Simulation summary

## Be3MnO4 (P-43m, no. 215)
r2SCAN+U results
net magnetic moment μ: 0.0 Bohr magnetons per atom

## Ta2S3 (P-31m, no. 162)
r²SCAN results
net magnetic moment μ: 0.0 Bohr magnetons per atom

## RbMo2Br4Cl3 (C2, no. 5)
r2SCAN+rVV10 results
net magnetic moment μ: 0.0 Bohr magnetons per atom

## AgNbS2 (P63/mmc, no. 194)
r²SCAN results
net magnetic moment μ: 0.0 Bohr magnetons per atom

## TlNbTeO6 (Ima2)
HSE results
net magnetic moment μ: 0.0 Bohr magnetons per atom

## Ce2W9O27 (Cmmm, no. 65)
r²SCAN results
remark: the magnetic order is undecided
net magnetic moment μ: 0.0 Bohr magnetons per atom

## Na2TiO3 (C2/m, no. 12)
r2SCAN+U results
net magnetic moment μ: 0.0 Bohr magnetons per atom

## Co2Ga2Ge (P-3m1, no. 164)
r²SCAN results
net magnetic moment μ: 0.0 Bohr magnetons per atom

## spinel lithium manganese oxide
r²SCAN results
net magnetic moment μ: 0.7 Bohr magnetons per atom

## AgNiF3 (R-3, no. 148)
r²SCAN results
remark: the magnetic order is undecided
net magnetic moment μ: 0.0 Bohr magnetons per atom

## CsLuSnS4 (P21/m)
r2SCAN+rVV10 results
net magnetic moment μ: 0.0 Bohr magnetons per atom

## Ti2Te2Se (R-3m, no. 166)
r2SCAN+rVV10 results
net magnetic moment μ: 0.0 Bohr magnetons per atom

## SmMo2Si2C (P4/mmm, no. 123)
r²SCAN results
remark: 4f moments left out
net magnetic moment μ: 0.0 Bohr magnetons per atom

## YHfSi (I4/mmm, no. 139)
r²SCAN results
net magnetic moment μ: 0.4 Bohr magnetons per atom

## MoSi2O5(AsO4) (Pc)
r2SCAN+U results
remark: the magnetic order is undecided
net magnetic moment μ: 0.0 Bohr magnetons per atom

## ScReB4 (P6/mmm, no. 191)
r²SCAN results
net magnetic moment μ: 0.0 Bohr magnetons per atom

## LaAu2Al2 (I4/mmm, no. 139)
r²SCAN results
net magnetic moment μ: 0.0 Bohr magnetons per atom

## CsAgCrTe2 (Cccm)
r2SCAN+rVV10 results
net magnetic moment μ: 0.0 Bohr magnetons per atom

## Fe3Rh4Sb (P4/mmm)
r²SCAN results
net magnetic moment μ: 0.0 Bohr magnetons per atom

## RbBaAlF6 (P63mc, no. 186)
r2SCAN+rVV10 results
net magnetic moment μ: 0.0 Bohr magnetons per atom

## KRhF4 (Cmcm, no. 63)
r²SCAN results
net magnetic moment μ: 0.0 Bohr magnetons per atom

## LaCu3Te3 (R-3, no. 148)
r²SCAN results
net magnetic moment μ: 0.0 Bohr magnetons per atom

## sodium auride (P63/mmc, no. 194)
r²SCAN results
net magnetic moment μ: 0.0 Bohr magnetons per atom

## lanthanum monobromide (Pm-3m, no. 221)
GGA-PBE results
net magnetic moment μ: 0.0 Bohr magnetons per atom

## Cu3Co4MnO12 (Im-3, no. 204)
r²SCAN results
net magnetic moment μ: 0.2 Bohr magnetons per atom

## Sc2Zr2NS3 (R3m, no. 160)
r²SCAN results
net magnetic moment μ: 0.0 Bohr magnetons per atom

## MnI2·2H2O (Pmmm, no. 47)
r2SCAN+rVV10 results
net magnetic moment μ: 0.0 Bohr magnetons per atom

## Rb2CaOsO6 (Fm-3m, no. 225)
GGA-PBE results
net magnetic moment μ: 0.0 Bohr magnetons per atom

## BaPbSb2 (P4/mmm, no. 123)
optB86b-vdW results
net magnetic moment μ: 0.0 Bohr magnetons per atom

## CdI2-type iron(II) bromide (P-3m1, no. 164)
r2SCAN+rVV10 results
net magnetic moment μ: 0.0 Bohr magnetons per atom
expt.: saturation moment per atom 1.416 μB (in a saturating field, 4.2 K, magnetization above the metamagnetic transition at 3.15 T)

## TeAtI (Fmm2, no. 42)
r2SCAN+rVV10 results
net magnetic moment μ: 0.0 Bohr magnetons per atom

## LuFeNi4 (F-43m)
r²SCAN results
net magnetic moment μ: 0.8 Bohr magnetons per atom